{"compound": "C4HN5", "space_group": "#14", "system": "biaxially strained by +2.4% in the (010) plane", "method": "r2SCAN+rVV10", "cell volume per atom [Å³ per atom]": 12.3, "expt.": "unstrained C4HN5 (P21/c): volume = 12.72 Å³/atom (200 K, diffraction)"}
{"compound": "BaFeSb2O6", "space_group": "#146", "method": "r2SCAN meta-GGA", "remark": "without LO-TO splitting", "top zone-centre optical mode [1/cm]": 692}
{"compound": "Ca4FeNi2C5", "space_group": "#12", "system": "biaxially strained by +3% in the (001) plane", "method": "HSE06 hybrid DFT", "remark": "not the ground state; doubtful", "strain-induced change in total energy [meV atom⁻¹]": 9.876, "average in-plane normal stress (+ tensile, − compressive) [GPa]": 3.039}
{"compound": "LaYFe2CSi2", "space_group": "Cm", "method": "DFT (PBEsol)", "formation energy [eV/atom]": -0.69}
{"compound": "AgAu7CuSn2", "space_group": "#8", "system": "-0.75% strain applied along the [100] axis", "method": "HSE06 hybrid DFT", "calculated electronic band gap [eV]": 0.00}
{"compound": "KPrS2", "space_group": "#166", "system": "biaxially strained by +0.8% in the (0001) plane", "method": "DFT (PBEsol)", "a [Å]": 4.156, "unit-cell edge length c [Å]": 21.60, "D_calc [g/cm³]": 3.764, "ε_zz (z normal to the (0001) plane) [%]": -0.733, "expt.": "unstrained KPrS2 (α-NaFeO2 type, R-3m): a = 4.185, c = 21.75 Å (X-ray diffraction)"}
{"compound": "Co2Ti3Al3", "space_group": "#123", "method": "r2SCAN meta-GGA", "formation energy [eV/atom]": -0.43}
{"compound": "weberite-type La3NbO7", "space_group": "#62", "method": "r2SCAN+SOC", "remark": "doubtful", "electron band mass [mₑ]": 1.60}
{"compound": "Sr3CaZr4O12", "space_group": "#111", "method": "HSE06 hybrid DFT", "calculated direct gap E_g,dir [eV]": 5.355}
{"compound": "PuSe2", "space_group": "#129", "system": "biaxially strained by +0.5% in the (001) plane", "method": "HSE06 hybrid DFT", "electronic density of states near the Fermi level (within about 0.2 eV) [states/eV per atom]": 0.160, "spin polarisation in the vicinity of the Fermi level [%]": 20.88, "maximum spin magnetic moment on a single atom [μ_B]": 4.781}
{"compound": "CuAl8", "space_group": "#139", "method": "DFT-LDA", "electronic density of states near the Fermi level (within about 0.2 eV) [states/eV per atom]": 0.323}
{"compound": "TaNbCo2Ag4", "space_group": "#115", "method": "PET-OMat-S (machine-learned potential)", "remark": "doubtful: the cell is unstable against strain in DFT", "elastic tensor component C11 [GPa]": 129.5, "elastic tensor component C12 [GPa]": 175.0, "elastic tensor component C13 [GPa]": 133.5, "elastic tensor component C33 [GPa]": 214.1, "elastic tensor component C44 [GPa]": 73.37}